DFT (r2SCAN) run on silver tantalate (space group C2/c) finished: E_form = -2.2 eV/atom
DFT (r2SCAN) run on La₃MnAlS₇ (space group P6₃) finished: E_form = -2.1 eV/atom
DFT-PBEsol run on TiBCl (space group P-3m1) finished: magnetic moment per atom = 0.0 Bohr magnetons per atom
DFT (r2SCAN) run on Ca₃Ga₄As (space group R-3m) finished: E_form = -0.8 eV/atom
DFT (r2SCAN) run on V2Pd (space group P4/nmm) finished: ρ_calc = 8.29 g/cm3, decomposition energy (negative if stable) = -4 meV/atom, cohesive energy of the solid = 4.68 eV/atom, total DOS at the Fermi energy = 0.78 per eV per atom
PBEsol, Reuss's bound at 300 K run on Hf₃Mo₂Ga₃H (space group P6₃/mcm) finished: Reuss lower bound on the bulk modulus at room temperature from GGA-PBEsol = 163.2 GPa
DFT (r2SCAN) run on Nd₂MgTi₄O₁₂ (space group Pm) finished: cell volume per atom = 12 Å3/atom
r2SCAN+rVV10 run on LuZnSi (space group P-6m2) finished: energy width of the hyperbolic regime = 0.00 eV, CIE 1976 a,b chroma = 10, perceptual lightness L* = 76, a* value = -3, CIELAB b* = 10, lowest plasma energy ħω_p over all polarisations = 4.42 eV
DFT (r2SCAN) run on Nb₃SnH (space group Ama2) finished: magnetic moment per atom = 0.0 Bohr magnetons per atom
DFT (r2SCAN) run on rock-salt hafnium mononitride (space group Fm-3m) finished: minimum eigenvalue of the electron-phonon resistivity tensor ρe-ph at room temperature = 15.65 micro-ohm cm, electrical resistivity anisotropy ratio (max/min) = 1.00, r2SCAN electron-phonon resistivity at 77 K in the Ziman approximation = 2.25 micro-ohm cm, temperature coefficient of the phonon-limited resistivity at room temperature in r2SCAN = 0.399 % per K, Drude momentum relaxation time at room temperature calculated with r²SCAN = 3.6 fs, intraband plasma energy at the r2SCAN level = 9.32 eV; vs experimental value: HfN (Fm-3m): plasma energy 8.01 eV (film, 295 K, Drude-Lorentz fit to published optical spectra)
hybrid DFT (HSE06) run on TlNi2S3 (space group R-3m) finished: calculated minimum direct energy gap = 1.31 eV
r2SCAN+rVV10, from the optical spectrum run on La4Ac2B2N7 (space group C2/m), wavelength: 633, thickness: 10 finished: plasma frequency of the Drude term = 1.40 eV
r2SCAN+rVV10 run on Sr(SeCN)₂ (space group C2/c) finished: E_form = -0.4 eV/atom
an independent-particle absorption spectrum (r2SCAN+rVV10, shifted to HSE06's gap) run on InOF (space group Fddd) finished: birefringence at 589 nm = 0.026, real part of the complex refractive index at 589 nm = 1.84, calculated absorption onset offset E_onset − Eg = 0.33 eV
r2SCAN+rVV10 run on Ca₃SnSe₄ (space group P4/mmm) finished: ρ_calc = 4.40 g/cm3, decomposition energy (negative if stable) = 21 meV/atom, cohesive energy of the solid = 4.47 eV/atom
DFT (r2SCAN) run on TiNbAl₂ (space group P4/mmm) finished: magnetic moment per atom = 0.0 Bohr magnetons per atom
PBEsol, from the optical spectrum run on CaYPd4Au2 (space group I4/mmm), wavelength: 633, thickness: 10 finished: plasma frequency of the Drude term = 4.31 eV
hybrid DFT (HSE06) run on Sr₃Au₂O₆ (space group Amm2) finished: calculated energy gap = 3.4 eV
r2SCAN+rVV10 run on Na2MoO4 (space group Fd-3m) finished: E_form = -2.3 eV/atom; vs experimental value: formation enthalpy -1470 kJ/mol (solution calorimetry)
r2SCAN+rVV10 run on hafnium carbodiimide (space group P2/c) finished: cell volume per atom = 13 Å3/atom
r2SCAN+D4 run on LuBiS₂I₂ (space group Pmmn) finished: effective hole mass mh* along the direction of smallest mass = 0.22 m_0, vertical energy spacing from the valence band edge to the next band below = 0.25 eV, average in-plane electron effective mass = 0.20 m_0
DFT (r2SCAN) run on Ta2Pt3S8 (space group Pbam) finished: E_form = -0.9 eV/atom
DFT (r2SCAN) run on ThRe₂SiC (space group Cmcm) finished: cell volume per atom = 16 Å3/atom
DFT (r2SCAN) run on CuW₃O₉ (space group P4/mmm) finished: ρ_calc = 7.30 g/cm3, decomposition energy (negative if stable) = 217 meV/atom, cohesive energy of the solid = 6.02 eV/atom, total DOS at the Fermi energy = 0.23 per eV per atom
DFT (r2SCAN) run on K₃Nb₃O₆(BO₃)₂ (space group P31m) finished: ρ_calc = 3.82 g/cm3, decomposition energy (negative if stable) = -10 meV/atom, cohesive energy of the solid = 6.16 eV/atom
r2SCAN+rVV10 run on Hg₂TiTe₄ (space group I-4) (remark: without LO-TO splitting) finished: highest optical phonon frequency at Γ = 283 cm⁻¹
DFT-PBE run on Ir2Pt3Al2P (space group P-42m) finished: magnetic moment per atom = 0.0 Bohr magnetons per atom
DFT (r2SCAN) run on CaMgRhH6 (space group F-43m) finished: E_form = -0.4 eV/atom
r2SCAN+rVV10 run on RbKP₃ (space group Fmmm) finished: calculated EP at the smallest direct gap = 0.03 eV
DFT-PBEsol run on YAlSn₂ (space group P4/mmm) finished: magnetic moment per atom = 0.0 Bohr magnetons per atom
optB86b-vdW run on mercury(II) chloride (space group Pnma) finished: calculated energy gap = 2.7 eV; vs experimental value: optical gap 4.45 eV (300 K, optical absorption edge)
r2SCAN, averaged at 300 K run on CsKP₃ (space group Fmmm) finished: average effective mass of holes = 0.80 m_0